Computed values

We ran HSE06 on Fr2NaInF6 [Fm-3m] (remark: without LO-TO splitting) and found that its highest Γ-point phonon frequency is 464 cm-1.
We ran PET-OMat-S (machine-learned potential) on Ca$_2$AuBi [No. 225] ((001) in-plane biaxial strain of -2.25%, no out-of-plane cell relaxation) (remark: without LO-TO splitting) and found that its highest Γ-point phonon frequency is 179 cm-1.
When CoPdNi$_2$ [No. 160] ((0001) in-plane biaxial strain of +2.4%, no out-of-plane cell relaxation) is calculated with PET-OMat-S (machine-learned potential) (remark: without LO-TO splitting), the highest Γ-point phonon frequency is 275 cm-1.
When ZnHg$_3$SeTe$_3$ [No. 160] is calculated with PBEsol (remark: without LO-TO splitting), the highest Γ-point phonon frequency is 181 cm-1.
When In$_2$AlP$_3$ [No. 8] is calculated with PBEsol (remark: without LO-TO splitting), the highest Γ-point phonon frequency is 394 cm-1.
When Mn$_2$Ga$_2$S$_5$ [No. 164] is calculated with rVV10 (remark: not the ground state; without LO-TO splitting), the highest Γ-point phonon frequency is 368 cm-1. Experiment gives it a highest zone-centre phonon of 432 cm⁻¹ (single crystal, Raman).
When TiMo$_7$ [No. 123] is calculated with PET-OMat-S (machine-learned potential) (remark: without LO-TO splitting), the highest Γ-point phonon frequency is 285 cm-1.
We ran PET-MAD-S 1.6 (machine-learned potential) on CaLa$_2$Ga [No. 99] (remark: without LO-TO splitting) and found that its highest Γ-point phonon frequency is 163 cm-1.